formula  space group  method  remark  result  experiment
CoGe2  No. 139  r2SCAN  doubtful: it includes the strain energy of another functional's geometry  formation energy from the elements 0.36 eV atom⁻¹  -
In7GaP6As2  No. 6  PBE  -  formation energy from the elements -0.28 eV atom⁻¹  -
LaF3  No. 62  PET-OMat-S (machine-learned potential)  -  V/N 14.6 Å³/atom  LaF3 (P-3c1): volume = 13.74 Å³/atom (diffraction)
Co3Ni4Cu3  No. 156  PBEsol  -  V/N 10.7 Å³/atom  -